First-principles data

| crystal | space group | case | theory | remark | E_vac − E_VBM [eV] | observed |
|---|---|---|---|---|---|---|
| SnSSe | Cm, no. 8 | two-dimensional crystal, 2-layer slab | r²SCAN+rVV10 | doubtful | 6.30 | - |
| (10-10) wurtzite CdSe surface | - | film thickness 18.6 Å | PBEsol | - | 5.68 | CdSe (P63mc): ionisation energy 6.6 eV (photoemission threshold) |